Simulation summary

SevenNet-l3i5 (machine-learned potential) predicts that GaMg$_2$Si (Amm2, no. 38) has a minimum optical phonon frequency ω$_{min}$ at the Γ point (imaginary modes negative) of 94.71 cm⁻¹.
HSE06 hybrid DFT gives BiMgRb (P4/nmm, no. 129) a highest zone-center phonon frequency of the computed cell of 245.6 cm⁻¹.
r2SCAN+rVV10 predicts that Mg3NCl2I (Pm) (remark: without LO-TO splitting) has a highest Γ-point phonon frequency of 633 cm⁻¹.
r2SCAN meta-GGA gives RbNaPdC2 (P3m1) a ΔE$_f$ of 0.0 eV per atom.
GGA-PBEsol gives Nb$_2$VZrN$_4$ (P3m1, no. 156) (on the lattice of ZrTaNb2N4) an electrical resistivity at 300 K of 37 uOhm cm.
GGA-PBEsol gives Sr2TlInBr2Cl4 (P1) a transverse sound velocity v$_t$ of the polycrystalline aggregate of 1.199 km/s and an elastic-constant Debye temperature T$_D$ of 123.9 K.
HSE06 hybrid DFT gives ZnAl3 (Cmmm) a theoretical band gap of 0.0 eV.
PET-MAD-S 1.6 (machine-learned potential) gives ordered Zn$_{0.5}$Hg$_{0.5}$Se$_{0.25}$Te$_{0.75}$ (P3m1, no. 156) (-2.4% biaxial strain in the (10-10) plane, other dimensions held) a strain energy E$_s$ of 12.11 meV/atom and an average in-plane normal stress (+ tensile, − compressive) of -2.802 GPa.
r2SCAN meta-GGA gives TaTl$_2$RbO$_4$ (Cm, no. 8) an orientationally averaged effective hole mass (harmonic average) of 1.273 m_0.
r2SCAN meta-GGA gives Na2ScO6Cl (R-3, rhombohedral) (remark: doubtful: two programs disagree under PBEsol; without LO-TO splitting) a highest Γ-point phonon frequency of 783 cm⁻¹.
HSE06+D3(BJ) gives YSbS$_4$ (P2/m, no. 10) a theoretical band gap of 0.5 eV.
GGA-PBEsol gives BiHf$_4$Zn$_4$Sb$_3$ (I4mm, no. 107) a volume of 21 Å^3/atom.
GGA-PBEsol predicts that PbF$_2$ (plumbous fluoride) (Fm-3m, no. 225) has a volume of 17 Å^3/atom. In experiments on it, the volume is 17.46 Å³/atom (diffraction).
HSE06 hybrid DFT gives CaScGa (P4/nmm) an elastic constant C$_{44}$ of 18.41 GPa, an isotropic Poisson ratio (VRH) of 0.265, an aggregate compressional wave velocity V$_P$ of 4.907 km/s, a transverse sound velocity v$_t$ of the polycrystalline aggregate of 2.775 km/s and an elastic-constant Debye temperature T$_D$ of 307.6 K.
GGA-PBEsol gives MnZr$_2$Ta (Immm, no. 71) (on the lattice of TaNb2Mn) a minimum optical phonon frequency ω$_{min}$ at the Γ point (imaginary modes negative) of 111.4 cm⁻¹.
r2SCAN meta-GGA gives 9R-barium ruthenium trioxide (R-3m, no. 166) (remark: doubtful: the average over energy may be far from the value at the Fermi level itself, and can even change the other way) a DOS near E$_F$ (about ±0.4 eV) of 0.589 states/eV per atom.
PET-MAD-S 1.6 (machine-learned potential) predicts that InGaSb2 (P-4m2) (+5.4% shear strain between [110] and [001]) (remark: without LO-TO splitting) has a highest Γ-point phonon frequency of 213 cm⁻¹.
PET-MAD-S 1.6 (machine-learned potential) gives ZnSrLiF$_6$ (P312, no. 149) a minimum optical phonon frequency ω$_{min}$ at the Γ point (imaginary modes negative) of 89.67 cm⁻¹.
GGA-PBEsol gives NiPtMn$_4$ (Cmmm, no. 65) (remark: doubtful: a reported test of magnetic order or of stability may not show what is said of it) a magnetic moment per atom of 0.0 Bohr magnetons per atom.
HSE06 hybrid DFT predicts that Pb2HgSn3S6 (C2/m) (remark: doubtful) has an orientationally averaged effective hole mass (harmonic average) of 0.719 m_0.
r2SCAN meta-GGA gives Zn$_{12}$Mn (Im-3, no. 204) a DOS near E$_F$ (about ±0.4 eV) of 0.355 states/eV per atom, a spin polarization near the Fermi level of -9.87 % and a highest spin magnetic moment among all atomic sites of 3.611 μB.
GGA-PBEsol gives ordered Sn$_{0.1}$Ge$_{0.3}$Si$_{0.6}$ (Imm2, no. 44) (+3% biaxial strain in the (100) plane, other dimensions held) (remark: without LO-TO splitting) a highest Γ-point phonon frequency of 440 cm⁻¹.
WC gives CaGe$_4$O$_9$ (C2, no. 5) (+1% biaxial strain in the (010) plane, other dimensions held) a theoretical direct gap E$_g$,dir of 3.167 eV.
GGA-PBEsol predicts that Hf3Pb (Pm-3m) has a minimum optical phonon frequency ω$_{min}$ at the Γ point (imaginary modes negative) of 101.8 cm⁻¹.
r2SCAN meta-GGA gives ordered BaTe$_{0.6}$S$_{0.2}$Se$_{0.2}$ (Cm, no. 8) (+1.8% shear strain between [001] and [010]) (remark: without LO-TO splitting) a highest Γ-point phonon frequency of 169 cm⁻¹.
GGA-PBEsol gives ordered Mg$_{0.25}$Cd$_{0.25}$Hg$_{0.25}$Zn$_{0.25}$S (Pm, no. 6) a volume of 23 Å^3/atom.
GGA-PBEsol predicts that Be$_4$SeO$_3$ (P-43m, no. 215) has a conduction-band effective mass of 0.42 m_0.
r2SCAN+D3(BJ) gives AlRbC$_2$O$_6$ (R-3, no. 148) a volume of 12 Å^3/atom.
r2SCAN meta-GGA predicts that BiRb$_2$SbO$_4$ (C2, no. 5) (-3% uniaxial strain along [100]) has a cell parameter a of 7.831 Å, a b of 8.883 Å, a unit-cell edge length c of 5.769 Å, a mass per unit volume of 5.583 g cm⁻³, a mean nearest-neighbor separation of 2.227 Å and a minimum distance from Bi to its nearest neighbors of 2.083 Å.
RPA@r2SCAN gives AlNbO4 (Cmmm) a ΔE$_f$ of -3.0 eV per atom.
SevenNet-0 (machine-learned potential) gives ZnCaSi$_2$N$_4$ (I-4, no. 82) a compression modulus of 146 GPa.
DFT-LDA predicts that ordered AuInTe$_{1.5}$Se$_{0.5}$ (P1, no. 1) has a theoretical band gap of 0.6 eV.